Computed values

barium strontium hafnium oxide (BaSrHf2O6) [I-42m, No. 121], (100) slab, 8.8 Å thin film | DFT-PBE | mean nearest-neighbor separation 2.142 Å | distance between the top and bottom atomic planes of the slab 7.883 Å | shortest interatomic contact 1.939 Å
HfSiO4 [Pmmm] | MACE-MPA-0 (machine-learned potential) | volume 10.5 A^3/atom [measured: HfSiO4 (I41/amd): volume 10.73 Å³/atom (diffraction)]
ordered GaSb0.25As0.75 [P-43m, No. 215] | PET-OMat-S (machine-learned potential) | compression modulus 54 GPa
lithium titanium oxide (Li8TiO6) [P63cm, No. 185], O_i^0, 30-atom supercell | DFT-PBEsol | maximum displacement of a host atom from its unrelaxed position 0.942 Å
silver tin antimonide (Ag6SnSb) [Pmm2, No. 25], In_Sn, 1 of 4 replaced | DFT-PBE | unit-cell edge length a 4.848 Å | b lattice parameter 6.103 Å | unit-cell edge length c 5.303 Å | doped-site bond distance d_avg, averaged over the 12 nearest neighbours 3.015 Å | volume change per atom -0.277 %
(001) Pt surface, 7.8 Å thin film | DFT (LDA) | vacuum work function 5.99 eV [measured: Pt (Fm-3m): work function 5.32 eV (Richardson plot, thermionic emission)]
AgTaS3 [Pnma], (001) surface, 6.1 Å film | DFT-PBEsol | electron affinity 5.21 eV
scandium aluminum phosphide (ScAl2P3) [P-6m2, No. 187] | DFT-PBE | N(E) within ~0.2 eV of EF 0.187 states/eV per atom